Simulation summary

Calculations on Sn2 Te3 (R3̄m) (biaxially strained by +1.2% in the (0001) plane) with r2SCAN+rVV10 yield a mean atomic volume of 32 Å^3/atom. With DFT (PBEsol), we obtain for Nb4 Rh6 Ta3 (R3̄m) a mean atomic volume of 16 Å^3/atom. With DFT (PBEsol), we obtain for Fe1 O3 Pt1 (Cmmm) a calculated band gap E_g of 0.0 eV. With DFT (PBEsol), we obtain for Al5N3PSb (R3m) (on the lattice of Al5N3PAs) an average DOS within approximately ±0.2 eV of the Fermi level of 0.255 states/eV per atom. With r2SCAN+rVV10, we obtain for TiMoS2Te2 (P-6m2) (+2.25% biaxial strain in the (0001) plane, other dimensions held) an average DOS within approximately ±0.2 eV of the Fermi level of 0.570 states/eV per atom, a spin polarization P close to the Fermi level of 43.48 % and a maximum spin magnetic moment on a single atom of 0.172 μB. Calculations on S4 Te1 Tl2 (C2/m) with r2SCAN+D4 yield a mean atomic volume of 27 Å^3/atom. With PET-OMAD-S (machine-learned potential), we obtain for Ga1 Sb1 (Fm3̄m) a mean atomic volume of 23 Å^3/atom. With DFT (PBEsol), we obtain for In4PSb3 (I222) a calculated band gap E_g of 0.0 eV. With DFT (r2SCAN), we obtain for ZrMo2Si3C6 (P3m1) a mean atomic volume of 12 Å^3/atom. Calculations on ordered In₀.₄Ga₀.₆P (Cm) (uniaxial strain ∥ [010]: -1.2%) with DFT (r2SCAN) yield a m_h* (harmonic average over directions) of 0.222 m_e, an energy relative to the unstrained structure of 1.281 meV atom⁻¹ and an applied uniaxial stress (σ > 0 for tension) of -1.489 GPa. Calculations on Br3 Ge1 (R3̄) with rev-vdW-DF2 yield a mean atomic volume of 35 Å^3/atom. Calculations on Ag1 Mo1 (Pm3̄m) with mBEEF yield an average DOS within approximately ±0.2 eV of the Fermi level of 1.254 states/eV per atom, a Fermi velocity averaged over the Fermi surface of 4.195 10⁵ m/s and an energy per atom referenced to the Pmma structure of 502.8 meV atom⁻¹. With DFT (r2SCAN), we obtain for N2 Sc3 Y1 (P6₃/mmc) (biaxially strained by +1.2% in the (0001) plane) a lattice parameter a of 3.284 Å, a unit-cell edge length c of 22.15 Å, a density of 4.042 g/cm3, an average nearest-neighbor distance of 2.412 Å, a shortest bond length from N to its first coordination sphere of 2.219 Å and a largest N–ligand distance in the first coordination shell of 2.315 Å. With hybrid DFT (HSE06), we obtain for Br12 K4 Pb3 Sn1 (I4/m) a calculated min. direct gap of 2.235 eV. With DFT (PBEsol), we obtain for Ag1 Co2 Cu1 (R3̄m) (spin spiral with a rotation angle of 90°) an average nearest-neighbor distance of 2.520 Å. Calculations on Hg1 S4 Sn1 Zn2 (I4̄2m) (biaxially strained by -2% in the (001) plane) with PET-MAD-S 1.6 (machine-learned potential) yield a mean atomic volume of 24 Å^3/atom. With DFT (r2SCAN), we obtain for Co2 Ni3 Pd2 (Cm) an average DOS within approximately ±0.2 eV of the Fermi level of 0.864 states/eV per atom, a spin polarization P close to the Fermi level of -69.49 % and a maximum spin magnetic moment on a single atom of 2.138 μB. With DFT (r2SCAN), we obtain for Y3IrCuNiAl3 (P-62m) an enthalpy of formation of -0.7 eV per atom. Calculations on Co3 V1 (P6₃/mmc) (biaxially strained by +3% in the (0001) plane) with DFT (LDA) yield an average DOS within approximately ±0.4 eV of the Fermi level of 1.174 states/eV per atom. With DFT (r2SCAN), we obtain for H1 Li2 P1 S4 (P1) a m_h* (harmonic average over directions) of 1.453 m_e. With M06-HF, we obtain for C3 Sc4 (I4̄3d) a calculated band gap E_g of 5.2 eV. Calculations on α-V₂O₅ (applied [010]–[001] shear of +2.25%) with DFT (r2SCAN) yield a calculated band gap E_g of 2.0 eV. Measurements on unstrained V2O5 (orthorhombic alpha-V2O5, Pmmn) find an optical gap of 2.47 eV (powder, UV-Vis absorption). Calculations on CaIn (Pm-3m) with hybrid DFT (HSE06) yield an elastic stiffness coefficient c44 of 38.80 GPa and a Poisson's ratio (Voigt–Reuss–Hill average) of 0.227. Calculations on Al4 Co5 Ti3 (Pmm2) with DFT (r2SCAN) yield a calculated band gap E_g of 0.0 eV.